Se<sub>8</sub>VWZr<sub>2</sub>, nanosheet; PBE; spin polarisation near the Fermi level: 14.60 %; largest spin moment on one atom: 1.114 μB
trigonal AsGa<sub>2</sub>P in P3m1, no. 156, at 4.5 GPa; r2SCAN; volume: 20.7 Å³/atom
rhombohedral CdS<sub>2</sub>Zn in R3m, no. 160, -1% biaxial strain in the (0001) plane; PET-OMAD-S (machine-learned potential); volume: 21.6 Å³/atom
rhombohedral C<sub>2</sub>N<sub>3</sub>NbTi<sub>4</sub> in R3m, no. 160; PBEsol; theoretical band gap: 0.00 eV
tetragonal Br<sub>3</sub>Li<sub>6</sub>N in I4/m, no. 87; PBEsol+D3(BJ) (remark: doubtful); electron effective mass: 0.43 m_e
PbZnSSe in P-6m2; rev-vdW-DF2 (remark: doubtful); density of states within about 0.2 eV of the Fermi level: 0.295 states/eV per atom
monoclinic AlAs<sub>2</sub>B in Cm, no. 8; PBEsol; formation energy: 0.13 eV/atom
trigonal CPbSiSn in P3m1, no. 156; rev-vdW-DF2; density of states within about 0.4 eV of the Fermi level: 0.353 states/eV per atom
rhombohedral CoFe in R-3m, no. 166, +1.5% uniaxial strain along [0001]; PBEsol (remark: doubtful); density of states within about 0.2 eV of the Fermi level: 1.249 states/eV per atom; spin polarisation near the Fermi level: -33.89 %
tetragonal GaLa<sub>2</sub>O<sub>6</sub>Ti in P4/mmm, no. 123, at 10 GPa; HSE06; magnetic moment: 0.09 μB/atom
LaLuO3 in P3m1, +1.5% biaxial strain in the (0001) plane; PBE; lattice constant a: 3.842 Å; lattice constant c: 17.62 Å; density: 8.001 g/cm³; mean distance to the nearest neighbour: 2.336 Å; shortest distance from O to its first shell of neighbours: 2.168 Å; longest distance from O to its first shell of neighbours: 3.140 Å
BiO2 in P42/mnm, +1.2% uniaxial strain along [001]; PET-OMat-S (machine-learned potential); volume: 16.0 Å³/atom [expt.: unstrained BiO2 (P21/m): volume = 23.80 Å³/atom (298 K, diffraction)]
MoAl in Cmmm, +4.5% uniaxial strain along [100], other dimensions held; PBEsol; theoretical band gap: 0.00 eV
WCoAl10 in R-3; PET-OMat-S (machine-learned potential); lowest optical phonon at the zone centre (negative if imaginary): 99.06 cm⁻¹
cubic CdCuMg<sub>2</sub> in Fm-3m, no. 225, on the lattice of Mg2AuCd; LDA; density of states within about 0.2 eV of the Fermi level: 0.291 states/eV per atom; mean Fermi velocity: 12.12 10⁵ m/s
hexagonal HfN<sub>2</sub>Zr in P-6m2, no. 187; r2SCAN+rVV10; density of states within about 0.2 eV of the Fermi level: 0.248 states/eV per atom
orthorhombic O<sub>4</sub>SiTi in Pmn2<sub>1</sub>, no. 31; rigid-ion Morse (force field); volume: 9.4 Å³/atom
orthorhombic Hf<sub>2</sub>IrO<sub>8</sub>V in Imm2, no. 44, at 10 GPa; PBE; density of states within about 0.4 eV of the Fermi level: 0.201 states/eV per atom
rhombohedral InN<sub>2</sub>Sc in R-3m, no. 166; RPBE (remark: doubtful: it includes the strain energy of another functional's geometry); formation energy: -0.80 eV/atom
orthorhombic Ag<sub>5</sub>CdSn<sub>2</sub> in Pmm2, no. 25; r2SCAN; theoretical band gap: 0.00 eV
hexagonal La<sub>2</sub>N<sub>2</sub>S<sub>2</sub>Sn in P-6m2, no. 187, at 2 GPa; PBEsol; theoretical band gap: 0.00 eV
cubic Mg<sub>4</sub>MnN<sub>4</sub> in P-43m, no. 215; PBEsol; density: 3.155 g/cm³; mean distance to the nearest neighbour: 2.051 Å; lattice constant a: 4.785 Å; mean distance from the Mn site to its 4 nearest neighbours: 2.009 Å
Hf2WMo3N6 in P3m1, at 6 GPa; r2SCAN; volume: 10.4 Å³/atom
rhombohedral Li<sub>2</sub>NbO<sub>6</sub>Ta in R3, no. 146; LDA; electron effective mass: 1.20 m_e
monoclinic RuPtIr2Si8 in P2/m, #10, at 2.5 GPa; PBE; density of states within about 0.4 eV of the Fermi level: 0.356 states/eV per atom
hexagonal GaInO<sub>6</sub>Y<sub>2</sub> in P-6m2, no. 187, at 2 GPa; PET-OMAD-S+D3(BJ) (machine-learned potential); volume: 12.8 Å³/atom
orthorhombic GeO<sub>4</sub>Ti in Cmmm, no. 65; PBEsol0; theoretical band gap: 3.45 eV
L12 Co<sub>3</sub>Ta in Pm-3m, no. 221; r2SCAN; density of states within about 0.2 eV of the Fermi level: 0.803 states/eV per atom; mean Fermi velocity: 2.911 10⁵ m/s
rhombohedral CuS<sub>2</sub>Sb in R3m, no. 160; SevenNet-l3i5 (machine-learned potential); volume: 23.3 Å³/atom [expt.: CuS2Sb (Pnma): volume = 20.70 Å³/atom (diffraction)]
monoclinic Al<sub>2</sub>Ga<sub>6</sub>NP<sub>7</sub> in Pm, no. 6; MACE-MPA-0+D3(BJ) (machine-learned potential); lowest optical phonon at the zone centre (negative if imaginary): 80.63 cm⁻¹
BiSbSe<sub>2</sub>Te, nanosheet, +2% uniaxial strain along a shortest lattice vector; HSE06; theoretical smallest direct gap: 1.592 eV
CaMn2Si4O12 in C2; r2SCAN; lattice constant a: 9.492 Å; lattice constant b: 8.638 Å; lattice constant c: 5.353 Å; density: 3.552 g/cm³; mean distance to the nearest neighbour: 1.685 Å; β of the conventional cell: 104.6 °